Calculated properties

Compound & Space group & System & Method & Remark & Result & measured \\
\hline
BaPb2N2 & P-3m1 & on the lattice of BaCd2N2 & DFT (PBEsol) & - & lowest Γ-point phonon frequency excluding acoustic modes (imaginary reported as negative) 94.07 cm^-1 & - \\
ordered Ga0.75Al0.25P0.75As0.25 & #8 & - & TASK & - & theoretical energy band gap 2.28 eV & - \\
ordered WRu3Al1.5Ga0.5 & #107 & - & PET-MAD-S 1.6 (machine-learned potential) & - & arithmetic mean of the Voigt and Reuss shear moduli 103.2 GPa; Hill Young's modulus EH 267.4 GPa; maximum phonon frequency at Γ (simulation cell) 373.2 cm^-1; ν (Hill average) 0.296; polycrystalline longitudinal sound velocity 5.625 km s⁻¹; polycrystalline shear wave velocity 3.029 km s⁻¹ & - \\
Cu1 In1 Se2 & #115 & - & rSCAN & - & average volume per atom 24.6 Å³/atom & Cu1 In1 Se2 (I-42d): volume 24.30 Å³/atom (293 K, diffraction) \\
ordered In0.125Ga0.125Al0.75N & #156 & - & PET-MAD-S 1.6 (machine-learned potential) & - & lowest Γ-point phonon frequency excluding acoustic modes (imaginary reported as negative) 64.23 cm^-1; direction-averaged lattice contribution to the thermal conductivity at room temperature 91.08 W m-1 K-1; κL (⊥ c, 300 K) 122.0 W m-1 K-1; c-axis lattice thermal conductivity at room temperature 29.28 W m-1 K-1; isotopically pure lattice thermal conductivity κ_pure at room temperature, averaged over x, y and z 93.40 W m-1 K-1 & - \\
Ag2 Cd1 S1 Se3 Si1 & #8 & under biaxial strain of +1% in the (001) plane & HSE06 hybrid DFT & - & lowest Γ-point phonon frequency excluding acoustic modes (imaginary reported as negative) 36.31 cm^-1 & - \\
ordered TiS1.25Se0.75 & #6 & - & r2SCAN+rVV10 & without LO-TO splitting & highest phonon wavenumber at q = 0 (without LO–TO splitting) 381 cm^-1 & - \\
Al1 Ta2 V3 & #166 & - & r2SCAN meta-GGA & - & DOS within ~0.4 eV of EF 1.030 states/eV per atom; maximum phonon frequency at Γ (simulation cell) 466.6 cm^-1 & - \\
B2 Mn3 Pt1 & #42 & - & DFT (PBEsol) & - & DOS within ~0.2 eV of EF 0.944 states/eV per atom; spin polarization ratio near the Fermi energy 43.86 %; highest spin moment of any atom 1.879 μ_B & - \\
Sn2S3Se & P-1 & +0.8% biaxial strain in the (100) plane & HSE06+D3(BJ) & - & theoretical energy band gap 1.40 eV & - \\
Ba2 O6 Ta1 Y1 & #12 & - & mTASK & - & theoretical smallest direct gap 5.084 eV & Ba2 O6 Ta1 Y1 (Fm-3m): band gap 4.6 eV (powder, diffuse reflectance) \\
Nb4Te5S3 & Cm & - & r2SCAN+D3(BJ) & - & DOS within ~0.4 eV of EF 0.532 states/eV per atom; maximum phonon frequency at Γ (simulation cell) 328.3 cm^-1; ΔH_mix relative to NbTe2 (P-3m1) and NbS2 (P-3m1) 7.131 meV/atom & - \\
Ca3 Ga1 O1 & #221 & under biaxial strain of +1.6% in the (001) plane & HSEsol & - & DOS within ~0.2 eV of EF 0.512 states/eV per atom & - \\
Al2 B2 In1 N5 & #44 & - & DFT-LDA & doubtful: it includes the strain energy of another functional's geometry & enthalpy of formation -1.01 eV per atom & - \\
TiS & P-6m2 & - & PBEsol+DMFT & - & largest persistent d-electron local moment in the paramagnet 0.033 μ_B; max. instantaneous d moment 1.580 μ_B; mass enhancement m*/m 1.195 & - \\
ordered Ge0.25Si0.75 & #156 & - & DFT (PBEsol) & - & lowest Γ-point phonon frequency excluding acoustic modes (imaginary reported as negative) 51.62 cm^-1 & - \\
Ba2 Be1 N2 & #139 & uniaxially strained by -1.5% along [100] & HSE06 hybrid DFT & - & theoretical energy band gap 1.58 eV & - \\
zinc-blende Si0.5Ge0.5 & - & uniaxially strained by +2.4% along [001] & PET-OMAD-S (machine-learned potential) & without LO-TO splitting & highest phonon wavenumber at q = 0 (without LO–TO splitting) 401 cm^-1 & Si0.5Ge0.5 (diamond-type random alloy, Fd-3m): highest zone-centre phonon 490 cm⁻¹ (film, 300 K, Raman scattering) \\
Ta1 W4 & #166 & under biaxial strain of -1% in the (11-20) plane & r2SCAN meta-GGA & - & εzz (z normal to the (11-20) plane) 0.879 % & - \\
Bi2 Cd1 Sr2 & #36 & - & HSE06 hybrid DFT & - & lowest Γ-point phonon frequency excluding acoustic modes (imaginary reported as negative) 41.62 cm^-1 & - \\
Ag1 Cu2 Ta1 & #187 & - & DFT (PBEsol) & - & enthalpy of formation 0.19 eV per atom & - \\
Ge1 Ti1 & #63 & - & DFT (PBEsol) & - & DOS within ~0.4 eV of EF 0.656 states/eV per atom; maximum phonon frequency at Γ (simulation cell) 320.3 cm^-1 & - \\
Ac1 In1 Te2 & #11 & - & DFT (PBEsol) & - & total (electronic + ionic) dielectric constant 27.2 & - \\
Ba2 Mg1 S3 & #71 & - & PET-OMAD-S (machine-learned potential) & - & arithmetic mean of the Voigt and Reuss shear moduli 23.49 GPa; Hill Young's modulus EH 60.60 GPa; ν (Hill average) 0.290; polycrystalline longitudinal sound velocity 4.423 km s⁻¹; polycrystalline shear wave velocity 2.405 km s⁻¹; Debye temperature from elastic constants 266.5 K & - \\